CsSnH2Br (Cm) by HSE06 (remark: without LO-TO splitting) -> highest-frequency Γ mode without LO–TO splitting 1581 cm^-1
ordered In0.5Ga0.5Se0.5Te0.5 (P3m1) by vdW-DF3-opt1 (remark: without LO-TO splitting) -> highest-frequency Γ mode without LO–TO splitting 249 cm^-1
tetragonal ZrO2, at a pressure of 5 GPa by r2SCAN (remark: without LO-TO splitting) -> highest-frequency Γ mode without LO–TO splitting 672 cm^-1; vs lab value: ZrO2 (tetragonal, P42/nmc) at ambient pressure: highest zone-centre phonon 648 cm⁻¹ (powder, Raman spectroscopy)
MgGa2GeN4 (I-42m) by PBEsol (remark: without LO-TO splitting) -> highest-frequency Γ mode without LO–TO splitting 710 cm^-1
RhPdCuAl (F-43m), +3% biaxial strain parallel to (111), zero out-of-plane strain by PBEsol (remark: without LO-TO splitting) -> highest-frequency Γ mode without LO–TO splitting 283 cm^-1
Nb2WB6 (R-3m) by PET-OMat-S (machine-learned potential) (remark: without LO-TO splitting) -> highest-frequency Γ mode without LO–TO splitting 815 cm^-1
ordered In0.5Al0.5Sb (R3m), fixed InGaSb2 cell by PBEsol (remark: without LO-TO splitting) -> highest-frequency Γ mode without LO–TO splitting 316 cm^-1
Sb3ScSe2S2Te2 (Cm) by rVV10 (remark: without LO-TO splitting) -> highest-frequency Γ mode without LO–TO splitting 243 cm^-1